Computed values

crystal	space group	system	lab value	functional	theoretical energy band gap [eV]
MgZnO2	P3m1	-	MgZnO2 (alloy, P63mc): band gap = 4.5 eV (film)	AM05	1.8
monoclinic Hf<sub>2</sub>N<sub>2</sub>O(001)	C2/c, No. 15	4.8 Å film	-	PBE0@PBE	2.2
LiAsSe2	C2/m	(110) surface, 5.4 Å film	bulk LiAsSe2 (Cc): band gap = 1.11 eV (powder)	HSE06@PBE	0.7
monoclinic Cd<sub>2</sub>Zn<sub>8</sub>Te<sub>3</sub>S<sub>3</sub>Se<sub>4</sub>	Pm, No. 6	-	-	DFT (PBEsol)	0.6
SnO2	P6222	-	SnO2 (P42/mnm): band gap = 3.6 eV (n-type)	HSE06 hybrid DFT	3.7
monoclinic ordered Hf<sub>0.5</sub>Zr<sub>0.5</sub>O<sub>2</sub>(010)	P2<sub>1</sub>/m, No. 11	5.4 Å film	-	DFT (PBEsol)	3.0
rhombohedral HgZnSeTe	R3m, No. 160	-	-	HSE06 hybrid DFT	0.6
ordered BiBr<sub>0.5</sub>I<sub>2.5</sub>	-	two-dimensional structure	-	HSE06@PBE	3.3